DFT results

Compound	Space group	System	Theory	Remark	Result	observed
BaLaCu4	P6/mmm	-	DFT-r2SCAN	-	E_form -0.09 eV/atom	-
InSnF3	P-3	against: Si	G0W0@r²SCAN	-	calculated E_g^G₀W₀ 4.30 eV	-
Si: silicon with 1 Sb added and 3 Si removed, in charge state +1, structure 986e05	-	-	PBEsol	-	relative energy (starting structure = 0) 0.00 eV	-
titanium aluminum carbide 312	P63/mmc	-	DFT-PBEsol	-	calculated bandgap energy 0.00 eV	band gap = 0 eV (MAX phase, a metal, no gap)
barium magnesium carbonate	R-3c	-	DFT-r2SCAN	-	volume per atom 12.2 A^3/atom	BaMg(CO3)2 (R32): volume = 12.19 Å³/atom (diffraction)
beta-gallium selenide	P63/mmc	-	r²SCAN+rVV10	-	density ρ 5.02 g/cm3; energy relative to competing phases -90 meV per atom; cohesion energy 3.54 eV/atom	density = 5.03 g/cm³ (hexagonal)
ThOsSi	Pnma	(101) surface	PET-MAD, on structures that it relaxed and DFT didn't	on (101), with the saddle 0.30 eV below the gas	E_a(N2(g) dissociative adsorption, MLIP//MLIP) 0.00 eV	-
indium titanate	Pnma	ion: Cr3+, site: In	NEVPT2	-	E(⁴T_2) of Cr³⁺ 1.85 eV; Cr³⁺ ⁴T1(F) band energy 2.89 eV	-
cesium stannate	Cmcm	-	DFT-r2SCAN	-	E_form -1.75 eV/atom	-
Ba2Sr2Cu13	P6/mmm	-	DFT-PBE	-	net magnetic moment μ 0.00 μ_B/atom	-
SrMg3SnSbF	P4/nmm	-	DFT-r2SCAN	-	E_form -1.33 eV/atom	-
Ta2Se	P4/nmm	-	r²SCAN+rVV10	-	interlayer sliding barrier 7.86 meV/Å^2	-
TbSc2Ni3Sb3	Imm2	-	DFT-r2SCAN	-	density ρ 7.47 g/cm3; energy relative to competing phases 14 meV per atom	-
fourfold vacancy beside Sn in polar HfO2 at Δμ(O) = −2 eV	-	-	DFT-HSE06	-	adiabatic detrapping energy of the first captured electron 2.87 eV; optical trap energy of the first electron 4.48 eV; correlation energy U of the defect center -0.510 eV	-
PaO(PO4)	C2/c	-	DFT-HSE06	-	calculated smallest direct gap 5.02 eV	-
Co3B	Pnma	-	DFT-r2SCAN	-	volume per atom 9.2 A^3/atom	volume = 9.54 Å³/atom (diffraction)